Calculated properties

formula & space group & case & measured & theory & remark & result \\
\hline
Nb$_{3}$B$_{4}$ & Immm & +1% equibiaxial strain in (100) & unstrained Nb3B4 (Immm): volume = 10.97 Å³/atom (diffraction) & r²SCAN & - & volume 10.6 Å³/atom \\
Ga$_{4}$N$_{3}$F$_{3}$ & Cm & - & - & r²SCAN & doubtful & hole mass (harmonic mean over directions) 4.959 m_e \\